r2SCAN+rVV10 predicts that BiCuP2Se6 (R-3, #148) has a volume of 25 Å³/atom. Experimentally, BiCuP2Se6 (P-31c) has a volume of 24.57 Å³/atom (293 K, diffraction).
DFT (r2SCAN) gives SrNdMgTaO6 (Pc, #7) a density of 7.07 g/cm³ and an energy above competing phases of -4 meV/atom.
r2SCAN+U gives NaFe3O5 (Pnnm, #58) an energy of the cheapest swap of two unlike atoms of 2.06 eV.
r2SCAN+U predicts that stoiberite (Cu5V2O10) has a largest atomic moment of 0.65 μB, a magnetisation of 0.00 T and a lead of parallel spins over the best other order of -16 meV per magnetic atom.
r2SCAN+rVV10 gives Th3Ni (Cmcm, #63) a volume of 26 Å³/atom.
r2SCAN+rVV10 predicts that the neutral Ge vacancy in TiGeTe4 (Cmc21, #36) has a change of the net moment by a vacancy of 0.00 μB.
r2SCAN+rVV10 gives GaAl3Sb4 (P-43m, #215) a shear modulus of 33 GPa and a Young's modulus of 82 GPa.
r2SCAN+rVV10 gives SrZnBi2 (I4/mmm, #139) a volume of 29 Å³/atom.
DFT (r2SCAN) gives Ag8Cd15Ga8GeS32(100) (P1, #1) a surface energy of 0.3 J/m2.
r2SCAN, of the electrons alone, at long wavelengths predicts that Zn2HfO4 (C2/m, #12) has a refractive index of 1.974 and a birefringence of 0.085.
DFT (r2SCAN) predicts that TiIrGe(231) (Ima2, #46) has a surface energy of 1.6 J/m2.
r2SCAN+rVV10 predicts that Y3HgSe2 (Immm, #71) has a computed band gap of 0.0 eV.